Calculated properties

SrInClBr$_{2}$ (P2$_{1}$/m, monoclinic) | r2SCAN | a-axis lattice constant: 7.722 Å | lattice parameter b: 4.713 Å | unit-cell edge length c: 9.490 Å | mass density: 3.826 g/cm3 | average nearest-neighbour interatomic distance: 3.047 Å | lattice angle β of the conventional cell: 92.05 degrees
La2CuO2 (I4/mmm), on the lattice of La2ZnO2 | PBEsol (remark: doubtful) | bulk resistivity at room temperature: 72 uOhm cm
Cu3Al (I4/mmm) | revTPSS | E$_{f}$: -0.2 eV atom⁻¹ [measured: Cu3Al (phase not stated): formation enthalpy -16.8 kcal/mol (298 K)]
ScYN$_{2}$ (P4/nmm, tetragonal) | HSE06 (remark: doubtful: it includes the strain energy of another functional's geometry) | E$_{f}$: -2.0 eV atom⁻¹
GaAl$_{4}$Sb$_{5}$ (Imm2, orthorhombic) | HSE06 | calculated band gap E$_{g}$: 1.6 eV [measured: Al0.8Ga0.2Sb (alloy, F-43m): band gap 1.49 eV (300 K, cast ingot, p-type 8.6e17 to 2.8e18 cm-3, optical)]
Ba$_{2}$MgInZn$_{2}$Ga$_{4}$ (C222, orthorhombic) | MACE-MPA-0 (machine-learned potential) | E$_{f}$: -0.4 eV atom⁻¹
Al$_{3}$PAs$_{2}$ (P3m1, trigonal) | PBEsol | m$_{e}$*: 0.31 mₑ
ScBiSe$_{2}$Cl$_{2}$ (Cm, monoclinic) | r²SCAN+D3(BJ)-ATM | V/N: 28 Å3/atom
Ga$_{3}$BP$_{4}$ (R3m, rhombohedral), +2% [0001] uniaxial strain | PBEsol | calculated lowest direct band-gap energy E$_{dir}$: 0.785 eV
KRbLi2ZrTe4 (P2) | r2SCAN | hole eff. mass (directional harmonic avg.): 0.698 mₑ | highest phonon frequency at q = 0 for the cell used in the calculation: 366.7 cm⁻¹ | enthalpy of mixing ΔH$_{mix}$ from the C222 end members Rb$_{2}$Li$_{2}$ZrTe$_{4}$ and K$_{2}$Li$_{2}$ZrTe$_{4}$: 0.352 meV per atom
BaNiO3 (P63mc), -1.5% uniaxial strain along [11-20] | PBEsol | strain energy per atom: 1.400 meV per atom | uniaxial stress (tension positive): -2.172 GPa
Li2SnO3 (Cmmm) | HSE06 | calculated band gap E$_{g}$: 4.1 eV
Fr$_{2}$KAsH$_{2}$F$_{4}$ (I4/mmm, tetragonal) | r2SCAN (remark: without LO-TO splitting) | highest Γ-point phonon frequency: 1217 cm⁻¹
TiTaZn2 (P4/mmm) | HSE06 | density of states N(E) averaged over approximately E$_{F}$ ± 0.2 eV: 0.365 states/eV per atom | spin polarization near the Fermi level: 3.40 % | largest local spin magnetic moment μ$_{spin}$: 0.899 Bohr magnetons
SnGe (Imm2) | PBEsol | V/N: 29 Å3/atom
ScPt$_{2}$Sn (P6$_{3}$/mmc, hexagonal) | r²SCAN+D3(BJ)-ATM | V/N: 18 Å3/atom [measured: ScPt2Sn (Fm-3m): volume 17.28 Å³/atom (diffraction)]